Simulation summary

nickel monosulfide (NiS) (#164) | GGA-PBEsol | a-axis lattice constant: 3.406 Å | lattice parameter c: 5.078 Å
ordered W0.5Mo0.5Si2 (#3) | GGA-PBE | a-axis lattice constant: 4.611 Å | lattice parameter b: 6.629 Å | lattice parameter c: 7.994 Å
Al1 As3 Ga2 (#44), Si-for-Ga substitution, substitution level 1/10 | GGA-PBEsol | a-axis lattice constant: 4.013 Å | lattice parameter b: 12.09 Å | lattice parameter c: 5.683 Å | average of the 4 shortest interatomic distances from the doping site: 2.405 Å | ΔV/V (per-atom volumes): -0.105 %
Mn1 O2 Zn1 (#1) | GGA-PBE | a-axis lattice constant: 3.253 Å | lattice parameter b: 5.801 Å | lattice parameter c: 6.224 Å
I1 La2 Ni2 (#187) | GGA-PBEsol | a-axis lattice constant: 4.061 Å | lattice parameter c: 8.695 Å | density: 6.981 g/cm3 | mean nearest-neighbour distance: 2.816 Å | shortest interatomic distance: 2.345 Å [lab value: a = 4.139, c = 8.814 Å (296 K, X-ray diffraction)]
B2NP (P3m1) | r2SCAN meta-GGA | a-axis lattice constant: 2.890 Å | lattice parameter c: 4.857 Å
Ta2Si3C5 (R3m) | GGA-PBEsol | a-axis lattice constant: 3.169 Å | lattice parameter c: 40.73 Å
Hf1 N4 Si2 (#6) | DFT-LDA | a-axis lattice constant: 7.689 Å | lattice parameter b: 3.044 Å | lattice parameter c: 7.766 Å
Hf1 O8 Si2 Th1 (#119), N-for-O substitution (site 1 of 2), substitution level 1/24 | GGA-PBEsol | a-axis lattice constant: 6.882 Å | lattice parameter c: 6.131 Å | mean dopant–nearest-neighbour distance: 1.705 Å | ΔV/V (per-atom volumes): 0.424 %
Al2 As5 Ga2 In1 (#160), Si-for-Ga substitution (site 1 of 2), 25% Si substitution | DFT-LDA | a-axis lattice constant: 4.066 Å | lattice parameter c: 48.88 Å | average of the 4 shortest interatomic distances from the doping site: 2.408 Å | ΔV/V (per-atom volumes): 0.094 %
rock-salt nickel monoxide | GGA-PBEsol (remark: not the ground state) | a-axis lattice constant: 4.111 Å | density: 7.140 g/cm3 | mean nearest-neighbour distance: 2.056 Å | average distance from Ni to its 6 nearest neighbors: 2.056 Å [lab value: a = 4.177 Å (rock salt, 299 K, X-ray diffraction), density 6.8 g/cm³ (crystallised)]
indium gallium zinc oxide (InGaZnO4) (#160) | GGA-PBE | a-axis lattice constant: 3.360 Å | lattice parameter c: 26.15 Å
Ge5 Si1 (#44) | GGA-PBEsol | a-axis lattice constant: 3.992 Å | lattice parameter b: 11.96 Å | lattice parameter c: 5.636 Å | density: 4.827 g/cm3 | mean nearest-neighbour distance: 2.424 Å | smallest separation between two non-hydrogen atoms: 2.406 Å
TiSiC2 (P3m1), As substituting for C (site 6 of 8), 1 in 24 | GGA-PBEsol | a-axis lattice constant: 3.208 Å | lattice parameter c: 21.37 Å | average of the 4 shortest interatomic distances from the doping site: 2.344 Å | ΔV/V (per-atom volumes): 2.896 %
ordered Ta0.5Nb0.5C (#187) | GGA-PBEsol | a-axis lattice constant: 3.088 Å | lattice parameter c: 5.308 Å | density: 11.29 g/cm3 | mean nearest-neighbour distance: 2.221 Å | average distance from C to its 6 nearest neighbors: 2.222 Å
Br3 Cl1 H8 Li4 O4 (#6), Ni-for-Li substitution (site 3 of 3), 25% Ni substitution | GGA-PBEsol | a-axis lattice constant: 5.472 Å | lattice parameter b: 7.698 Å | lattice parameter c: 5.504 Å | average of the 2 shortest interatomic distances from the doping site: 2.013 Å | ΔV/V (per-atom volumes): -2.301 %
As4 Mg1 Si2 Zn1 (#82), Ga-for-Si substitution (site 1 of 2), 12.5% Ga substitution | r2SCAN meta-GGA | a-axis lattice constant: 5.712 Å | lattice parameter c: 11.08 Å | average of the 4 shortest interatomic distances from the doping site: 2.441 Å | ΔV/V (per-atom volumes): 0.675 %
Cr1 N2 Zr1 (#187) | GGA-PBEsol | a-axis lattice constant: 2.999 Å | lattice parameter c: 5.158 Å | density: 7.079 g/cm3 | mean nearest-neighbour distance: 2.128 Å | average distance from Cr to its 6 nearest neighbors: 2.096 Å
NaLiAl2O4 (Pc), Zn substituting for Li, 1 in 4 | GGA-PBE | a-axis lattice constant: 5.139 Å | lattice parameter b: 6.900 Å | lattice parameter c: 5.457 Å | average of the 3 shortest interatomic distances from the doping site: 2.212 Å | ΔV/V (per-atom volumes): 2.318 %
ordered Hf0.25Zr0.75C (#221), Ti-for-Zr substitution, substitution level 1/12 | r2SCAN meta-GGA | a-axis lattice constant: 4.673 Å | average of the 6 shortest interatomic distances from the doping site: 2.288 Å | ΔV/V (per-atom volumes): -1.308 %
cobalt aluminum oxide (CoAl2O4) (#227) | r2SCAN meta-GGA | a-axis lattice constant: 8.089 Å [lab value: a = 8.106 Å (spinel)]
Cu3 Ga1 (#194) | GGA-PBE | a-axis lattice constant: 5.238 Å | lattice parameter c: 4.235 Å | density: 8.595 g/cm3 | mean nearest-neighbour distance: 2.598 Å | shortest interatomic distance: 2.594 Å
Al1 Ga1 In2 Sb4 (#8) | DFT-LDA | a-axis lattice constant: 7.687 Å | lattice parameter b: 4.443 Å | lattice parameter c: 14.74 Å | density: 5.450 g/cm3 | mean nearest-neighbour distance: 2.691 Å | average distance from Sb to its 4 nearest neighbors: 2.721 Å
Al8P3As5 (Pm) | r2SCAN meta-GGA | a-axis lattice constant: 6.856 Å | lattice parameter b: 3.959 Å | lattice parameter c: 13.13 Å
B4 Ru1 Zn1 (#25) | GGA-PBE | a-axis lattice constant: 2.846 Å | lattice parameter b: 4.771 Å | lattice parameter c: 4.073 Å | density: 6.295 g/cm3 | mean nearest-neighbour distance: 1.897 Å | shortest interatomic distance: 1.726 Å
rutile zinc difluoride | GGA-PBEsol | a-axis lattice constant: 4.721 Å | lattice parameter c: 3.139 Å | density: 4.908 g/cm3 | mean nearest-neighbour distance: 2.028 Å | average distance from Zn to its 6 nearest neighbors: 2.039 Å [lab value: a = 4.703, c = 3.134 Å (diffraction), density 4.9 g/cm³ (tetragonal)]
CdGa2 (P-3m1), Zn substituting for Ga, 1 in 18 | GGA-PBE | a-axis lattice constant: 3.161 Å | lattice parameter c: 6.972 Å | average of the 12 shortest interatomic distances from the doping site: 3.022 Å | ΔV/V (per-atom volumes): -1.139 %
Bi1 Na1 P2 Se6 (#4) | GGA-PBE | a-axis lattice constant: 7.047 Å | lattice parameter b: 7.599 Å | lattice parameter c: 10.03 Å | density: 4.753 g/cm3 | mean nearest-neighbour distance: 2.361 Å | lattice parameter β (conventional cell): 92.59 °
quartz (silicon dioxide) (#152) | GGA-PBE | a-axis lattice constant: 5.018 Å | lattice parameter c: 5.507 Å | density: 2.492 g/cm3 | mean nearest-neighbour distance: 1.624 Å | shortest interatomic distance: 1.624 Å [lab value: a = 4.921, c = 5.416 Å (diffraction), density 2.65 g/cm³ (β-quartz (low-temperature form, trigonal), 293 K)]
HfZr5N6 (Pmmm), C substituting for N (site 4 of 4), 1 in 12 | GGA-PBEsol | a-axis lattice constant: 3.220 Å | lattice parameter b: 4.555 Å | lattice parameter c: 9.655 Å | average of the 6 shortest interatomic distances from the doping site: 2.267 Å | ΔV/V (per-atom volumes): 0.688 %
hcp copper (#194), -1.2% biaxial strain in the (0001) plane | GGA-PBEsol | a-axis lattice constant: 2.501 Å | lattice parameter c: 4.169 Å
F8 Sn1 Ti1 (#65), Bi-for-Ti substitution, substitution level 1/4 | PBE+D3(BJ) | a-axis lattice constant: 5.731 Å | lattice parameter b: 8.416 Å | lattice parameter c: 5.731 Å | average of the 6 shortest interatomic distances from the doping site: 2.139 Å | ΔV/V (per-atom volumes): 5.297 %